Computed values

Formula, Symmetry, System, Theory, Remark, Result, expt.
rhombohedral TiCrC2, No. 166, +1.5% biaxial strain in the (0001) plane, DFT-LDA, -, density of states within about 0.2 eV of the Fermi level 0.562 states/eV per atom; mean Fermi velocity 2.657 10⁵ m/s, -
Ge2OF2, C2/m, -1% biaxial strain in the (001) plane, rev-vdW-DF2, -, "energy relative to the unstrained cell 0.671 meV/atom; mean in-plane stress, positive in tension -0.276 GPa", -
monoclinic ordered Si0.375Ge0.625, No. 8, +1.5% biaxial strain in the (001) plane, DFT-LDA, -, "energy relative to the unstrained cell 4.999 meV/atom; mean in-plane stress, positive in tension 2.499 GPa", -
monoclinic Ru2PS2Br, No. 4, +0.75% biaxial strain in the (001) plane, r²SCAN+SOC, -, computed band gap 0.0 eV, -
Cu2AsBr, P3m1, -, DFT (PBEsol), -, density of states within about 0.2 eV of the Fermi level 0.323 states/eV per atom; mean Fermi velocity 5.406 10⁵ m/s, -
rhombohedral BaAl2B2O7, No. 155, "+3% biaxial strain in the (0001) plane, other dimensions held", revPBE+D3, -, mean electron mass 0.55 electron masses, -
VS2, -, "2D sheet, on the lattice of SnS2", DFT (PBE), -, mean distance to the nearest neighbour 2.461 Å; height between the outermost atoms 2.454 Å; mean distance from the V site to its 6 nearest neighbours 2.461 Å, -
tetragonal W2AuAl5, No. 123, at 10 GPa, DFT (PBE), -, computed band gap 0.0 eV, -
TiO2, Fd-3m, -, HSE06 hybrid DFT, -, computed band gap 5.0 eV, TiO2 (phase not stated): band gap 3.0 eV (298 K)
anti-Ruddlesden-Popper Sr4Sb2O, No. 139, -, r2SCAN meta-GGA, -, mean electron mass 0.24 electron masses, -
Ga8Se5S3, P3m1, +1% biaxial strain in the (0001) plane, SevenNet-0+D3(BJ) (machine-learned potential), -, volume 24 Å³ per atom, -
triclinic Fe2NiV6O18, No. 2, -, PBE+U, -, energy of formation -2.1 eV per atom, -
orthorhombic ordered W0.5Mo0.5Se2, No. 59, -1.5% uniaxial strain along [001], PET-OMAD-S+D3(BJ) (machine-learned potential), -, volume 19 Å³ per atom, -
cubic KBi2, No. 227, -, rSCAN, doubtful, density of states within about 0.2 eV of the Fermi level 0.607 states/eV per atom, -
Mn3RuGe4, R3, at 4 GPa, DFT (PBE), -, net moment 0.9 μB per atom, -
tetragonal Gd2Au2Al6Si3, No. 107, -, PBE+U, -, volume 19 Å³ per atom, -
L12 MnPt3, No. 221, -, DFT (PBE), -, net moment 1.1 μB per atom, "saturation moment per atom 1.03 μB (Cu3Au type, 77 K)"
monoclinic ScGaSi2O7, No. 5, -, SevenNet-l3i5 (machine-learned potential), -, lowest optical phonon at the zone centre (negative if imaginary) 141.8 cm⁻¹, -
orthorhombic Pt3ZnO6, No. 65, "+1.5% uniaxial strain along [100], other dimensions held", r2SCAN meta-GGA, -, "energy relative to the unstrained cell 2.608 meV/atom; uniaxial stress, positive in tension 5.203 GPa", -
SnGeSi, Imm2, -1.6% biaxial strain in the (100) plane, DFT (PBE), -, computed band gap 0.0 eV, -
cubic ZnCr2S4, No. 227, on the lattice of CdCr2S4, DFT (PBE), -, mean electron mass 0.26 electron masses, -
trigonal SiO2, No. 152, at 5 GPa, PW91, -, volume 12 Å³ per atom, SiO2 (P3221) at ambient pressure: volume 12.54 Å³/atom (diffraction)
cubic Sb2Si2O7, No. 227, -, DFT (PBEsol), -, bulk modulus 222 GPa, -
SrCoV3O8, R-3m, -, PBE+U, -, energy of formation -2.4 eV per atom, -